Computed values

When SrAgNbO4 [Cmcm] is calculated with DFT-r2SCAN, the theoretical smallest direct gap is 3.28 eV.
When titanium(IV) oxide-II [Pbcn] is calculated with DFT-r2SCAN, the theoretical smallest direct gap is 3.08 eV. Experiment gives TiO2 (anatase, I41/amd) a smallest direct gap of 3.98 eV (experiment quoted from earlier work).
When FeGeF7 [P21/c] is calculated with r2SCAN+U+rVV10, the theoretical smallest direct gap is 3.67 eV.
We ran r2SCAN+rVV10 on In$_2$Hf$_2$(Se$_2$)(P$_2$Se$_6$)Se$_4$ [C2/m] and found that its theoretical smallest direct gap is 0.81 eV.
We ran DFT-HSE06 on CaRu$_2$O$_5$ [Pnma] and found that its theoretical smallest direct gap is 1.71 eV and its theoretical density is 6.25 g/cc.
We ran r2SCAN+U+rVV10 on VMoI$_6$ [P4$_2$/m] and found that its theoretical smallest direct gap is 0.93 eV.
When MnAl(AsO$_4$)$_2$ [C2] is calculated with DFT-HSE06, the theoretical smallest direct gap is 3.70 eV, the theoretical density is 3.20 g/cc and the formation energy with respect to competing phases is 52 meV atom⁻¹.
When LaV$_2$Sb$_3$O$_{14}$ [R$\bar{3}$m] (no spin) is calculated with r2SCAN+U, the theoretical smallest direct gap is 3.29 eV.
When rock-salt CdS [Fm-3m] is calculated with DFT-HSE06, the theoretical smallest direct gap is 2.77 eV. When CdS (hexagonal, P63mc) is measured, the band gap is 2.42 eV.
We ran r2SCAN+rVV10 on Rh$_2$ZrS$_5$ [C2/m] and found that its theoretical smallest direct gap is 0.69 eV.
When PdAs$_2$S$_4$ [Pca2$_1$] is calculated with r2SCAN+rVV10, the theoretical smallest direct gap is 1.17 eV.
When V$_3$O$_4$ [I4$_1$/amd] is calculated with r2SCANh, the theoretical smallest direct gap is 1.22 eV and the theoretical density is 4.83 g/cc.